{"formula": "baddeleyite-type hafnium dioxide", "case": "(001) face, film 10.5 angstroms in thickness", "xc": "PBEsol", "remark": "doubtful: it includes the strain energy of another functional's geometry", "surface energy σ [J m-2]": 1.63}
{"formula": "trigonal CuO2Zn", "sg": "P3m1", "case": "(11-20) face, film 4.8 angstroms in thickness", "xc": "MACE-MPA-0 (machine-learned potential)", "surface energy σ [J m-2]": 0.72}
{"formula": "SiGe", "sg": "Pmma", "case": "(100) surface, 7.9 Å film, hydrogen-capped", "xc": "PBE", "ionisation energy [eV]": 4.60}
{"formula": "D019 YAl3", "sg": "P63/mmc", "case": "Zn substituting for Al, 1 in 18", "xc": "PBEsol", "N(E) within ~0.4 eV of E_F [states/eV per atom]": 0.366}
{"formula": "LaRu3Si2", "sg": "P6/mmm", "xc": "PBEsol", "unit-cell edge length a [Å]": 5.634, "c-axis lattice parameter [Å]": 3.565, "measured": "a = 5.676, c = 3.558 Å (powder XRD at room temperature)"}
{"formula": "HfZrN2", "sg": "P-6m2", "case": "(11-20) surface, 6.3 Å film", "xc": "vdW-DF-cx", "remark": "doubtful: it includes the strain energy of another functional's geometry", "surface energy σ [J m-2]": 3.10}
{"formula": "ThGeO4", "sg": "I41/amd", "case": "(110) surface, 12.8 Å film", "xc": "HSE06+D3(BJ)", "calculated VBM–CBM gap [eV]": 5.21}
{"formula": "orthorhombic ordered Mg0.75Zn0.25O", "sg": "Pmm2", "case": "Li_Zn defect, +0.75% biaxial strain in the (010) plane ({0001} of the parent hexagonal lattice), 1 in 4 substituted", "xc": "r2SCAN", "calculated widest DOS gap near the Fermi level E_F [eV]": 2.934, "calculated HOMO-LUMO gap [eV]": 0.000}
{"formula": "tetragonal ordered Sn0.5Ge0.5O2", "sg": "I-4m2", "xc": "HSE06@PBE", "calculated VBM–CBM gap [eV]": 3.01}
{"formula": "trigonal AlN3ScY", "sg": "P3m1", "xc": "LDA", "remark": "doubtful: it includes the strain energy of another functional's geometry", "ΔE_f [eV atom⁻¹]": -1.90}
{"formula": "chalcostibite copper antimony disulphide", "case": "(010) face, film 7.7 angstroms in thickness", "xc": "PBE+D3", "ionisation energy [eV]": 5.08, "measured": "CuSbS2 (Pnma): ionisation energy 4.98 eV (thermally treated, after in vacuo surface cleaning, residual Na and oxide, XPS)"}
{"formula": "tetragonal Ga2MgSc2", "sg": "P4/mbm", "xc": "PBEsol", "atomic volume [Å^3/atom]": 19.4, "measured": "volume 20.07 Å³/atom (293 K, diffraction)"}
{"formula": "monoclinic InP2Tl", "sg": "Cm", "case": "Si_In defect, biaxial ε_∥ = -2% in (11-20) ({110} in cubic indices), 1/9 substitution", "xc": "PBE", "unit-cell edge length a [Å]": 7.245, "length of lattice vector b [Å]": 4.307, "c-axis lattice parameter [Å]": 7.243, "⟨d_NN⟩ (dopant site, 4-fold coordination) [Å]": 2.319, "relative change in volume per atom [%]": -0.535}
{"formula": "orthorhombic CuInO4Sn", "sg": "Imma", "xc": "PBEsol", "atomic volume [Å^3/atom]": 12.7}
{"formula": "Cu3Au-type Ir3V", "case": "(111) face, film 8.8 angstroms in thickness", "xc": "r2SCAN", "E_vac − E_F [eV]": 5.41}
{"formula": "rock salt zinc(II) oxide", "case": "(110) face, film 9.2 angstroms in thickness", "xc": "SevenNet-l3i5 (machine-learned potential)", "surface energy σ [J m-2]": 1.33}
{"formula": "monoclinic ordered Sn0.25Ge0.75Se0.75Te0.25", "sg": "Pm", "case": "neutral Sn_Ge defect (site 2 of 3), supercell of 32 atoms", "xc": "rVV10", "average nearest-neighbor outward relaxation at the defect site [Å]": 0.060, "greatest distance moved by any host atom [Å]": 0.123}
{"formula": "L11 CuNi", "case": "(11-20) face, film 6.2 angstroms in thickness", "xc": "EAM (force field)", "surface energy σ [J m-2]": 2.79}
{"formula": "trigonal ordered In0.5Ga0.5P0.5Sb0.5", "sg": "P3m1", "case": "with +2% equibiaxial strain parallel to (0001) in the ordered crystal's frame", "xc": "PBEsol", "N(E) within ~0.4 eV of E_F [states/eV per atom]": 0.157}
{"formula": "orthorhombic TaW", "sg": "Cmmm", "xc": "WC", "N(E) within ~0.4 eV of E_F [states/eV per atom]": 0.716}
{"formula": "CuPt-ordered GaAs0.5Sb0.5", "xc": "PBEsol", "atomic volume [Å^3/atom]": 25.8}
{"formula": "demicheleite-(Cl) (bismuth sulfide chloride)", "sg": "Pnma", "case": "neutral Bi_i defect, supercell of 24 atoms", "xc": "PBE+D3(BJ)", "calculated widest DOS gap near the Fermi level E_F [eV]": 1.017, "calculated HOMO-LUMO gap [eV]": 0.000, "measured": "undoped BiSCl (SbSI type, Pnma): band gap 1.89 eV"}
{"formula": "orthorhombic ordered CdSe0.5S0.5", "sg": "Pmn2_1", "case": "(100) face, film 8.6 angstroms in thickness", "xc": "HSE06@PBE", "ionisation energy [eV]": 6.46}
{"formula": "rock-salt CaSe", "sg": "Fm-3m", "case": "(001) surface, 8.8 Å film", "xc": "HSE06@PBE", "calculated E_g^dir [eV]": 3.337, "measured": "bulk CaSe (NaCl structure, Fm-3m): smallest direct gap 4.9 eV (2 K, at X)"}
{"formula": "trigonal Ag3In", "sg": "P-3m1", "case": "neutral Vac_Ag defect (next to 12 Ag), supercell of 36 atoms", "xc": "LDA", "remark": "doubtful", "N(E) within ~0.4 eV of E_F [states/eV per atom]": 0.297}
{"formula": "rhombohedral Br3I3Rb2S", "sg": "R3m", "xc": "PBEsol", "density ρ [g/cm³]": 4.401, "mean nearest-neighbour (NN) spacing [Å]": 2.852, "unit-cell edge length a [Å]": 7.643, "c-axis lattice parameter [Å]": 18.42, "mean interatomic distance between rubidium and its 12 nearest neighbouring atoms [Å]": 3.803}
{"formula": "NbSiC2", "sg": "P63mc", "case": "(10-10) surface, 11.1 Å film", "xc": "PBEsol", "mean nearest-neighbour (NN) spacing [Å]": 1.909, "distance between the top and bottom atomic planes of the slab [Å]": 10.55, "separation of the closest pair of atoms [Å]": 1.782}
{"formula": "SrF2 (strontium difluoride)", "case": "(111) film, thickness ≈ 10 Å", "xc": "HSE06", "ionisation energy [eV]": 9.25}
{"formula": "rhombohedral BiSbSnTe4", "sg": "R3m", "case": "sheet, 1-layer-thick film", "xc": "HSE03", "calculated VBM–CBM gap [eV]": 0.83}
{"formula": "Mo2Cr", "sg": "I4/mmm", "case": "(110) surface, 4.3 Å film", "xc": "PBEsol", "remark": "doubtful", "E_vac − E_F [eV]": 4.25}
{"formula": "cubic FeSbV", "case": "(110) face, film 8.1 angstroms in thickness", "xc": "PET-OMat-S (machine-learned potential)", "surface energy σ [J m-2]": 1.59}
{"formula": "orthorhombic Cd2SnO4 (cadmium orthostannate)", "sg": "Pbam", "case": "neutral Vac_Cd defect, 28-site supercell, all Δμ = 0 relative to the elemental phases", "xc": "PBEsol", "formation enthalpy [eV]": 4.61}